RhTa$_{8}$ (#139) / r²SCAN / ħω_p,a 4.2 eV / Drude plasma energy ħω_p in the c direction 6.6 eV
α-Ti / r²SCAN / unscreened plasma frequency 3.9 eV / v$_{F}$,rms 0.36 ×10⁶ m/s / ħω_ln 17 meV / Allen–Dynes root-mean-square phonon frequency ω$_{2}$ 20 meV / EPC constant λ × second moment of the phonon energy ⟨ω²⟩ 230 meV² / phonon energy at 50% of the integrated e-ph coupling strength λ 17 meV [experimental value: plasma energy = 2.52 eV (Drude fit by eye to infrared optical constants)]
B$_{2}$Ta$_{3}$ (#127) / r²SCAN / ħω_p,a 4.3 eV / Drude plasma energy ħω_p in the c direction 5.5 eV
ZrNiAl-type LaPdSn / PBEsol + SOC / ħω_p,a 1.6 eV / Drude plasma energy ħω_p in the c direction 2.7 eV
S$_{2}$Sc$_{3}$Se$_{2}$ (#12) / r²SCAN / unscreened plasma frequency 3.1 eV / v$_{F}$,rms 0.53 ×10⁶ m/s / ħω_ln 22 meV / Allen–Dynes root-mean-square phonon frequency ω$_{2}$ 26 meV / EPC constant λ × second moment of the phonon energy ⟨ω²⟩ 150 meV² / phonon energy at 50% of the integrated e-ph coupling strength λ 24 meV
Sc3NiPd2 (P4/mmm) / r²SCAN / ħω_p,a 6.3 eV / Drude plasma energy ħω_p in the c direction 6.3 eV
MoPt (#51) / PBEsol + SOC / unscreened plasma frequency 4.9 eV / v$_{F}$,rms 0.39 ×10⁶ m/s / N_↑(E$_{F}$) + N_↓(E$_{F}$) 0.90 per eV per atom / EPC constant λ 0.49 / transport electron-phonon coupling constant 0.53 / phonon energy at which the cumulative transport electron-phonon coupling reaches half its total 21 meV
CoSi$_{2}$Y (#63) / r²SCAN / ħω_p,a 5.0 eV / ω$_{p}$ (E ∥ b) 2.8 eV / Drude plasma energy ħω_p in the c direction 5.8 eV
CoPtO2 (R-3m) / r²SCAN / unscreened plasma frequency 4.8 eV / v$_{F}$,rms 1.05 ×10⁶ m/s / ħω_ln 16 meV / Allen–Dynes root-mean-square phonon frequency ω$_{2}$ 20 meV / EPC constant λ × second moment of the phonon energy ⟨ω²⟩ 26 meV² / phonon energy at 50% of the integrated e-ph coupling strength λ 15 meV
Cu$_{2}$Ge$_{2}$Mg$_{2}$Sr (#166) / r²SCAN / unscreened plasma frequency 3.7 eV / v$_{F}$,rms 0.68 ×10⁶ m/s / N_↑(E$_{F}$) + N_↓(E$_{F}$) 0.22 per eV per atom / EPC constant λ 0.23 / transport electron-phonon coupling constant 0.22 / phonon energy at which the cumulative transport electron-phonon coupling reaches half its total 15 meV
MoSi2-type Hf2Cu (I4/mmm) / r²SCAN / ħω_p,a 3.8 eV / Drude plasma energy ħω_p in the c direction 3.0 eV
Ga$_{8}$Rh$_{3}$Y$_{3}$ (#71) / r²SCAN / ħω_p,a 3.3 eV / ω$_{p}$ (E ∥ b) 3.6 eV / Drude plasma energy ħω_p in the c direction 2.4 eV
DyMg$_{3}$ (#225) / r²SCAN / unscreened plasma frequency 4.8 eV / v$_{F}$,rms 0.69 ×10⁶ m/s / ħω_ln 13 meV / Allen–Dynes root-mean-square phonon frequency ω$_{2}$ 18 meV / EPC constant λ × second moment of the phonon energy ⟨ω²⟩ 87 meV² / phonon energy at 50% of the integrated e-ph coupling strength λ 8.9 meV
Fe3Co4Ge2 (P-3m1) / PBEsol / spin-resolved plasma frequency (majority channel) 4.8 eV / Fermi-level DOS of majority-spin electrons 0.21 per eV per atom / λ$_{ep}$ for majority-spin carriers 0.19 / transport e-ph coupling strength of majority-spin electrons 0.20 / minority-spin plasma energy 1.6 eV / Fermi-level DOS of minority-spin electrons 0.32 per eV per atom
Sc$_{5}$Se$_{4}$Si (#87) / r²SCAN / unscreened plasma frequency 4.1 eV / v$_{F}$,rms 0.51 ×10⁶ m/s / ħω_ln 20 meV / Allen–Dynes root-mean-square phonon frequency ω$_{2}$ 23 meV / EPC constant λ × second moment of the phonon energy ⟨ω²⟩ 170 meV² / phonon energy at 50% of the integrated e-ph coupling strength λ 21 meV
I$_{3}$Zr (#193) / PBEsol + SOC / ħω_p,a 1.1 eV / Drude plasma energy ħω_p in the c direction 3.5 eV
AuCaIn$_{2}$ (#63) / PBEsol + SOC / ħω_p,a 4.8 eV / ω$_{p}$ (E ∥ b) 3.9 eV / Drude plasma energy ħω_p in the c direction 4.2 eV
Al$_{3}$Ru$_{2}$ (#139) / r²SCAN / ħω_p,a 4.9 eV / Drude plasma energy ħω_p in the c direction 3.1 eV
Ti$_{3}$W (#63) / PBEsol + SOC / ħω_p,a 3.6 eV / ω$_{p}$ (E ∥ b) 3.8 eV / Drude plasma energy ħω_p in the c direction 3.5 eV
BCuRh$_{2}$ (#63) / r²SCAN / unscreened plasma frequency 4.6 eV / v$_{F}$,rms 0.38 ×10⁶ m/s / ħω_ln 19 meV / Allen–Dynes root-mean-square phonon frequency ω$_{2}$ 28 meV / EPC constant λ × second moment of the phonon energy ⟨ω²⟩ 190 meV² / phonon energy at 50% of the integrated e-ph coupling strength λ 19 meV
AsNb$_{3}$Te$_{3}$ (#176) / PBEsol + SOC / unscreened plasma frequency 1.7 eV / v$_{F}$,rms 0.29 ×10⁶ m/s / N_↑(E$_{F}$) + N_↓(E$_{F}$) 0.30 per eV per atom / EPC constant λ 0.22 / transport electron-phonon coupling constant 0.23 / phonon energy at which the cumulative transport electron-phonon coupling reaches half its total 16 meV
MgZr$_{2}$ (#166) / r²SCAN / unscreened plasma frequency 3.5 eV / v$_{F}$,rms 0.50 ×10⁶ m/s / N_↑(E$_{F}$) + N_↓(E$_{F}$) 0.44 per eV per atom / EPC constant λ 0.54 / transport electron-phonon coupling constant 0.62 / phonon energy at which the cumulative transport electron-phonon coupling reaches half its total 10 meV
Pd5ZnSe (P4/mmm) / r²SCAN / ħω_p,a 2.6 eV / Drude plasma energy ħω_p in the c direction 3.6 eV
CaZnSi (P63/mmc) / r²SCAN / unscreened plasma frequency 1.5 eV / v$_{F}$,rms 0.34 ×10⁶ m/s / ħω_ln 17 meV / Allen–Dynes root-mean-square phonon frequency ω$_{2}$ 22 meV / EPC constant λ × second moment of the phonon energy ⟨ω²⟩ 66 meV² / phonon energy at 50% of the integrated e-ph coupling strength λ 20 meV